{"compound": "Ge1 S1 Sn1 Te1", "space_group": "#123", "system": "at 4 GPa", "method": "r²SCAN", "theoretical band-gap energy [eV]": 0.00}
{"compound": "intermetallic AlWMo", "space_group": "#107", "method": "PBE", "theoretical band-gap energy [eV]": 0.00}
{"compound": "cubic LaAlO3", "space_group": "#221", "system": "+3% uniaxial strain along [111], other dimensions held", "method": "HSE06@PBE", "theoretical band-gap energy [eV]": 5.07, "experiment": "unstrained LaAlO3 (R-3c): band gap 5.6 eV (single crystal, optical measurement)"}
{"compound": "manganese lead phosphide (Mn2PbP2)", "space_group": "#194", "method": "rev-vdW-DF2", "theoretical band-gap energy [eV]": 0.00}
{"compound": "niobium selenide (NbSe2)", "space_group": "#166", "method": "LDA (VWN)", "theoretical band-gap energy [eV]": 0.00, "experiment": "NbSe2 (2H, P63/mmc): band gap 0 eV (a metal, no gap)"}
{"compound": "Ge1 O8 Ti1 Zr2", "space_group": "#8", "system": "+3% biaxial strain in the (100) plane", "method": "r²SCAN", "theoretical band-gap energy [eV]": 3.46}
{"compound": "tungsten niobium chromium nitride (WNbCrN3)", "space_group": "#155", "method": "HSE03", "theoretical band-gap energy [eV]": 0.00}
{"compound": "intermetallic CuIn2Sn2", "space_group": "#15", "system": "-1.5% uniaxial strain along [010]", "method": "PBE", "theoretical band-gap energy [eV]": 0.00}